First-principles data

## orthorhombic TiSnO$_4$ [Cmmm]
HSE results
calculated band gap: 3.41 eV

## Li3Mg(CO3)(PO4) [P21]
HSE results
calculated band gap: 7.49 eV

## orthorhombic CsMoO$_3$(IO$_3$) [Pna2$_1$]
HSE results
calculated band gap: 3.79 eV
experiment: band gap 3.1 eV (approximate)

## trigonal PbPtTeO$_6$ [P$\bar{3}$1c]
r²SCAN results
calculated band gap: 2.10 eV

## monoclinic Rb$_3$Ac$_2$NpSe$_6$ [C2/m]
HSE results
calculated band gap: 2.27 eV

## Sr2MnAlSe5 [Cmc21]
HSE results
calculated band gap: 0.00 eV

## orthorhombic Cu$_2$SiS$_3$ [Imm2]
r²SCAN results
calculated band gap: 0.41 eV
experiment: Cu2SiS3 (Cc): band gap 2.56 eV (powder)

## orthorhombic HfTiSi$_2$ [Pmc2$_1$]
HSE results
calculated band gap: 0.00 eV